DFT results

| Crystal | Space group | Functional | Remark | Result | measured |
|---|---|---|---|---|---|
| Y6Cu16Al7 | Fm-3m | r2SCAN | - | mass density 6.26 g/cm3; energy above the convex hull of competing phases -3 meV/atom; cohesive energy of the solid 4.26 eV atom⁻¹; DOS at the Fermi level 0.48 per eV per atom | - |
| ThSiTe | P4/nmm | r2SCAN+rVV10 | - | mass density 8.02 g/cm3; energy above the convex hull of competing phases 68 meV/atom; cohesive energy of the solid 5.54 eV atom⁻¹; DOS at the Fermi level 0.19 per eV per atom | density 7.97 g/cm³ (tetragonal, powder, directly measured) |
| tetragonal lanthanum oxychloride | P4/nmm | r2SCAN | - | formation enthalpy -3.52 eV atom⁻¹ | formation enthalpy -993.7 kJ/mol (powder, 298 K) |
| Al2O3: α-Al2O3 with 1 Al, 1 F and 2 N added, and 3 O removed, in charge state +2, structure 2e7986 | - | Our DFT code (PBEsol) | - | energy relative to the starting structure -2.52 eV | - |
| TiN: the TiN(001) surface with 1 Cl and 2 O added, and 1 N removed, structure b56a74 | - | Our DFT code (PBEsol) | - | energy relative to the starting structure -3.67 eV | - |
| CaCu2Si2(101) slab | I4/mmm | r2SCAN | - | electron work function 2.72 eV | - |
| ZrGa2Al(112) slab | I-4m2 | r2SCAN | - | specific surface energy 1.44 J m⁻² | - |
| F\|Si3\|CH3 at −3% strain with 16.5×10¹² holes per cm² | - | Quantum ESPRESSO (PBE, charged gate) | - | Stark-induced change in the band gap 18 meV | - |
| AlSb on Ga3InSb4 at +0.9% strain, cation first | - | Our DFT code (r2SCAN) | positive if it keeps its carrier in the second material | valence-band offset ΔEv 0.332 eV; CBO 0.863 eV | - |
| CsLa2Pa2As5(0001) slab | R-3m | PBE | - | specific surface energy 0.31 J m⁻² | - |
| LiPaRh2(331) slab | Fm-3m | r2SCAN | - | specific surface energy 1.08 J m⁻² | - |
| AgCd(110) slab | Pm-3m | RPBE | relaxed again to a volume 9% larger than its try's | adsorption energy of atomic sulfur at the GGA-RPBE level -0.46 eV | - |